Computed values

| Compound | Symmetry | System | experiment | Functional | Remark | Result |
|---|---|---|---|---|---|---|
| rhombohedral Fe3GaAl(10-11) | R-3m | 4.2-Å-thick slab | - | PBEsol | - | average nearest-neighbor distance 2.383 Å; distance between the top and bottom atomic planes of the slab 3.271 Å; shortest interatomic distance 2.332 Å |
| tetragonal CsNaSe | P4/nmm | neutral Na vacancy, relative to the pure elements, supercell of 24 atoms | - | LAK | doubtful: it includes the strain energy of another functional's geometry | energy of formation 2.89 eV |
| rhombohedral RbSmSe2 | R-3m | - | volume 31.26 Å³/atom (153 K, diffraction) | SevenNet-0 (machine-learned potential) | - | volume per atom 32.7 A^3/atom |
| CeO | Fm-3m | (001) surface, 7.4 Å film | - | HSE03 | - | density of states N(E) averaged over approximately EF ± 0.2 eV 0.913 states/eV per atom |
| orthorhombic FeCo3Ni12 | Amm2 | - | - | HISS | doubtful: the run may have ended in a false, metastable or unconverged electronic or spin state | density of states N(E) averaged over approximately EF ± 0.4 eV 0.216 states/eV per atom; spin polarization near EF -11.55 % |
| monoclinic La3Ru2Sn7 | P2/m | neutral Sn antisite on the Ru site, 24 atoms per supercell | - | PBEsol | - | average outward displacement of the defect's nearest neighbors 0.175 Å; displacement d_max of the most displaced host atom 0.539 Å |
| orthorhombic ordered LaSe1.5S0.5 | Imm2 | - | - | GW (G0W0@HSE06) | - | calculated E_gap 2.27 eV |
| rhombohedral Mn2Bi3(10-11) | R-3c | 8.5-Å-thick slab | - | PBEsol | - | surface energy γ 0.83 J/m^2 |